| Compound | Symmetry | Theory | Elastic stiffness c44 [GPa] | Poisson's ratio (Voigt–Reuss–Hill average) | Longitudinal wave velocity of the polycrystalline aggregate [km s⁻¹] | S-wave velocity of the polycrystalline material [km s⁻¹] | Debye temperature Θ_D from the average sound velocity [K] | observed |
|---|---|---|---|---|---|---|---|---|
| Heusler InPd2Zr | - | GGA-PBEsol | 67.05 | 0.388 | 4.572 | 1.954 | 253.7 | Debye temperature = 236 K (Heusler, ceramic, calorimetric, specific heat) |
| F6IrZn | R-3 | SevenNet-0 (machine-learned potential) | 20.91 | 0.179 | 2.641 | 1.651 | 226.6 | - |
| Sr2Ca2Sb2S | I4/mmm | PET-OMAD-S (machine-learned potential) | 18.89 | 0.234 | 4.320 | 2.545 | 264.8 | - |
| BaFeO6Pt | P-31c | MACE-MPA-0 (machine-learned potential) | 29.89 | 0.316 | 4.394 | 2.277 | 304.7 | - |